Calculated properties

When Cd3ZnS2Se2 (Pm) (+0.75% uniaxial strain along [010]) is calculated with GGA-PBE, the hole mass (harmonic mean over directions) is 0.247 m_e, the energy relative to the unstrained cell is 0.166 meV/atom and the uniaxial stress, positive in tension is 0.353 GPa.
When trigonal ZrTi2N3 (zirconium titanium nitride) (P-3m1) is calculated with SCAN, the density of states within about 0.2 eV of the Fermi level is 0.358 states/eV per atom.
We ran DFT-LDA on monoclinic MnVO4 (manganese vanadium oxide) (P21/c) (+2.4% (010) biaxial strain, out-of-plane dimension fixed) and found that its density of states within about 0.4 eV of the Fermi level is 0.444 states/eV per atom, its spin polarisation near the Fermi level is 21.87 % and its largest spin moment on one atom is 3.024 μB.
Experimentally, unstrained Ru (P63/mmc) has a density of 12.2 g/cm³ (at STP). Experimentally, unstrained Ru (hcp, P63/mmc) has a = 2.71, c = 4.28 Å (298 K). When ruthenium (Ru) (+1.5% biaxial strain parallel to (0001)) is calculated with r²SCAN, the lattice constant a is 2.746 Å, the lattice constant c is 4.235 Å, the density is 12.14 g/cm³, the mean distance to the nearest neighbour is 2.645 Å, the shortest distance from Ru to its first shell of neighbours is 2.645 Å and the longest distance from Ru to its first shell of neighbours is 2.746 Å.
We ran revTPSS on cubic Lu3ScAg4 intermetallic (Im-3m) (remark: doubtful: it includes the strain energy of another functional's geometry) and found that its energy of formation is -0.29 eV per atom.
We ran optB88-vdW on monoclinic AuBiCl4 (gold bismuth chloride) (C2/m) (remark: without LO-TO splitting) and found that its top optical phonon is 228 cm⁻¹.
When a 2D slab of NiSnO2Cl2 (uniaxially strained by +0.75% along a shortest lattice vector) is calculated with DFT-LDA (remark: doubtful), the work function is 4.72 eV.
When tetragonal IrNiSi4 (iridium nickel silicide) (P4/mmm) is calculated with r²SCAN, the lowest optical phonon at the zone centre (negative if imaginary) is 133.1 cm⁻¹.
When orthorhombic ZrGeSi (F222) is calculated with r2SCAN+rVV10, the density of states within about 0.2 eV of the Fermi level is 0.311 states/eV per atom.
When orthorhombic Pt3PdSi2 (platinum palladium silicide) (Amm2) (+1% biaxial strain parallel to (010)) is calculated with GGA-PBEsol, the longest distance from Pd to its first shell of neighbours is 2.875 Å and the strain normal to the (010) plane is -1.399 %.
When Al7P3As4 (C2) is calculated with GGA-PBE, the theoretical band gap is 1.51 eV.
We ran GGA-PBEsol on Ge3Si13 (Cm) and found that its mean electron mass is 0.26 electron masses.
We ran PBE+D3(BJ) on hexagonal WSeTe (P63mc) and found that its volume is 21.9 Å³ per atom.
When orthorhombic HfTi7Si8 (hafnium titanium silicide) (Pmmm) (-0.8% uniaxial strain parallel to [010]) is calculated with GGA-PBEsol, the density of states within about 0.4 eV of the Fermi level is 0.592 states/eV per atom, the energy relative to the unstrained cell is 0.497 meV/atom and the uniaxial stress, positive in tension is -1.308 GPa.
We ran GGA-PBEsol on rhombohedral B6N5P (R3) and found that its static permittivity is 7.8.
We ran r2SCAN+rVV10 on WMo3S8 (Pm) and found that its density of states within about 0.4 eV of the Fermi level is 0.285 states/eV per atom.
When tetragonal La2RuAlO6 (lanthanum ruthenium aluminum oxide) (P4/mmm) is calculated with GGA-PBEsol, the energy of formation is -2.76 eV per atom.
When tetragonal CoNi4Al5 intermetallic (P4/mmm) is calculated with GGA-PBEsol, the density of states within about 0.2 eV of the Fermi level is 0.473 states/eV per atom.
We ran WC on orthorhombic AuCuSn2 intermetallic (Pmma) and found that its density of states within about 0.2 eV of the Fermi level is 0.365 states/eV per atom.
When orthorhombic FeNiB2 (iron nickel boride) (Amm2) (+1.2% uniaxial strain parallel to [010]) is calculated with DFT-LDA, the lattice constant a is 2.985 Å, the lattice constant b is 2.840 Å, the lattice constant c is 7.164 Å, the density is 7.444 g/cm³, the mean distance to the nearest neighbour is 1.935 Å and the shortest distance from B to its first shell of neighbours is 1.816 Å.
When Ga6Sb5Bi (P-4m2) is calculated with r²SCAN (remark: doubtful: the gap is so narrow that the bands may be crossed or inverted), the theoretical smallest direct gap is 0.039 eV.
When monoclinic Fe3NiAs4 (iron nickel arsenide) (Pm) is calculated with SevenNet-l3i5 (machine-learned potential), the energy of formation is -0.29 eV per atom.
Measurements on unstrained Fe2PO5 (I41/amd) find a volume of 11.08 Å³/atom (293 K, diffraction). We ran GGA-PBEsol on beta-Fe2PO5 (-0.8% uniaxial strain parallel to [001]) and found that its volume is 11.1 Å³ per atom.
As measured, BP (F-43m) has a volume of 11.68 Å³/atom (diffraction). When c-boron phosphide is calculated with GGA-PBE, the volume is 11.8 Å³ per atom.
When rhombohedral Ru2CoNiSi8 (ruthenium cobalt nickel silicide) (R3m) (at a pressure of 12 GPa) is calculated with GGA-PBE, the volume is 13.2 Å³ per atom.
We ran r²SCAN on TiHf2NbO8 (Pmmm) (remark: doubtful) and found that its density of states within about 0.4 eV of the Fermi level is 0.301 states/eV per atom.
When orthorhombic hafnium monosilicide (HfSi) (Cmmm) is calculated with GGA-PBE, the density of states within about 0.2 eV of the Fermi level is 0.472 states/eV per atom and the mean Fermi velocity is 4.984 10⁵ m/s.
In the lab, CuCl (F-43m) shows a hole mass of 2 m_e (from emission band temperature shift, exciton-electron collision emission). We ran AM05 on zinc blende copper(I) chloride and found that its hole mass (harmonic mean over directions) is 0.789 m_e.
When hexagonal SiSn (P63mc) is calculated with HSE, the theoretical smallest direct gap is 0.665 eV.
We ran PET-OMat-S (machine-learned potential) on monoclinic La3YO6 (lanthanum yttrium oxide) (Cm) (-1% biaxial strain parallel to (001)) and found that its energy relative to the unstrained cell is 2.259 meV/atom and its mean in-plane stress, positive in tension is -2.295 GPa.
When Sb4Se3SI4 (Pm) (+2% uniaxial strain along [100]) is calculated with PET-OMAD-S+D3(BJ) (machine-learned potential), the energy relative to the unstrained cell is 1.209 meV/atom and the uniaxial stress, positive in tension is 0.704 GPa.
When orthorhombic HfTiV2O8 (hafnium titanium vanadium oxide) (Cmm2) is calculated with GGA-PBEsol, the density of states within about 0.4 eV of the Fermi level is 0.369 states/eV per atom, the spin polarisation near the Fermi level is 89.68 % and the largest spin moment on one atom is 1.009 μB.